| Crystal | Symmetry | Case | Method | Remark | Highest phonon wavenumber at q = 0 (without LO–TO splitting) [cm^-1] | measured |
|---|---|---|---|---|---|---|
| Ca2SF2 | P-3m1 | +4.5% shear strain between [0001] and [1-100] | HSE06 | without LO-TO splitting | 334 | - |
| cerium nickel borocarbide | I4/mmm | - | PBEsol | without LO-TO splitting | 1282 | - |
| LuCo2Ge2 | I4/mmm | -3% uniaxial strain along [001] | HISS | without LO-TO splitting | 341 | - |
| Mo-Cu-Ni compound MoCu2Ni | P4/mmm | fixed MoRu2Ni cell | PBEsol | without LO-TO splitting | 223 | - |
| ordered Cs0.5K0.5GaPb | P4mm | - | PBEsol | without LO-TO splitting | 147 | - |
| LiHBrI | Pm | - | PBEsol | without LO-TO splitting | 1566 | - |
| Ta-Co-Al compound TaCo4Al5 | P4/mmm | - | PBEsol | without LO-TO splitting | 412 | - |
| Pt-Zn compound Pt7Zn | Fm-3m | - | PBEsol | without LO-TO splitting | 211 | - |
| niobium vanadium nitride (NbVN) | P4/nmm | - | SevenNet-l3i5 (machine-learned potential) | without LO-TO splitting | 688 | - |
| Sr-Ru-Zn compound SrRuZn | P-6m2 | - | PET-OMat-S (machine-learned potential) | without LO-TO splitting | 227 | - |
| ordered Ba0.5Ca0.5F2 | Cmc21 | - | PET-MAD-S 1.6 (machine-learned potential) | without LO-TO splitting | 440 | - |
| ordered In0.75Ga0.25Te0.5Se0.25S0.25 | Cm | applied [001]–[010] shear of +6.75% | r2SCAN+D3(BJ) | without LO-TO splitting | 287 | - |
| ordered CdSe0.6Te0.4 | R3m | - | Stillinger-Weber (force field) | without LO-TO splitting | 247 | - |
| EuAgSeF | P4/nmm | +3% uniaxial strain along [110] | PET-OMat-S (machine-learned potential) | without LO-TO splitting | 260 | - |
| PdNiO2 | R-3m | +0.5% biaxial strain in the (0001) plane | HSE06 | without LO-TO splitting | 644 | - |
| Cu-Ag-Al compound CuAg2Al | I4/mmm | - | PBEsol | without LO-TO splitting | 254 | - |
| Ta-Ir-Al compound Ta2IrAl3 | P63/mmc | - | SevenNet-l3i5 (machine-learned potential) | without LO-TO splitting | 596 | - |
| cadmium selenide | P42/mnm | - | r2SCAN | without LO-TO splitting | 192 | - |
| gallium aluminum nitride (Ga5AlN6) | Cmmm | -2% equibiaxial strain in (001) | PBEsol | without LO-TO splitting | 665 | - |
| Ga2B3As3Sb2 | Imm2 | at 16 GPa | r2SCAN | without LO-TO splitting | 689 | - |
| strontium gold arsenide (Sr2AuAs) | Fm-3m | - | LDA | without LO-TO splitting | 132 | - |
| NbS2Cl2 | C2/m | fixed NbSe2Cl2 cell | rVV10 | without LO-TO splitting | 554 | - |
| Na2MgZnSTe2 | Cm | - | PBEsol | without LO-TO splitting | 374 | - |
| indium sulfide | C2/m | - | MACE-MPA-0+D3(BJ) (machine-learned potential) | without LO-TO splitting | 357 | In2S3 (tetragonal defect spinel, I41/amd): highest zone-centre phonon 367 cm⁻¹ (Raman scattering) |